Calculated properties

With PBEsol+D3, we obtain for ordered Al₀.₅Ga₀.₅As [P1, #1] a theoretical Eg of 1.09 eV.
Calculations on CS₂Ti₂ [I4/mmm, #139] with GGA-PBEsol (remark: doubtful) yield an average DOS within approximately ±0.2 eV of the Fermi level of 0.233 states/eV per atom.
In the lab, unstrained NbO6Pb2Sc (alloy, Pm-3m) shows a band gap of 3.2 eV (optical absorption edge). Calculations on NbO₆Pb₂Sc [Pmm2, #25] (+1.6% [010] uniaxial strain, lateral dimensions fixed) with TPSS yield a theoretical Eg of 2.44 eV.
Calculations on CdMgS₆Zn₄ [R3m, #160] ((112̄0)-plane biaxial strain: -0.5%) with LDA yield a unit-cell parameter c of 56.55 angstrom, a mass per unit volume of 4.103 g/cm^3, a mean NN distance of 2.315 angstrom, a shortest S–neighbor distance in the first coordination shell of 2.283 angstrom, a maximum distance from S to its first-shell neighbors of 2.477 angstrom and an ε⊥ (normal to the (112̄0) plane) of 0.483 %.
Calculations on ordered Ge₀.₃₇₅Si₀.₆₂₅ [Cmm2, #35] (+0.8% uniaxial strain parallel to [010]) with GW (G0W0 from PBEsol) yield a theoretical Eg of 0.76 eV.
With LDA, we obtain for SnTe₃Tl₂ [C2/m, #12] ((001)-plane biaxial strain: -1.2%) a V/N of 32.7 Å^3/atom.
Calculations on FePd [P4/mmm, #123] (in the unit cell of NiFe) with CHGNet 0.3.0 (machine-learned potential) yield a single-crystal elastic constant C44 of 155.4 GPa, a Poisson's ratio from the Hill-averaged bulk and shear moduli of 0.419, a polycrystalline longitudinal sound velocity of 7.039 km s⁻¹, a polycrystalline shear wave velocity of 2.634 km s⁻¹ and a Debye temperature (elastic) of 397.9 K.
Calculations on NbO₅W [I4mm, #107] with GGA-PBE (remark: doubtful: it includes the strain energy of another functional's geometry) yield a heat of formation of -2.30 eV atom⁻¹.
Calculations on InN₃Y₂ [I4/mmm, #139] with GGA-PBE yield a V/N of 14.2 Å^3/atom.
With GGA-PBEsol, we obtain for Co₂MnPd₂ [R3m, #160] a V/N of 12.8 Å^3/atom.
Calculations on sphalerite-type CdSe (+1.5% uniaxial strain parallel to [001]) with bond-order (force field) yield a strain energy of 0.828 meV atom⁻¹ and an applied uniaxial stress (σ > 0 for tension) of 0.616 GPa.
Calculations on SnSi2O6 [C222] with HSE06@PBE yield a theoretical direct band gap of 4.989 eV.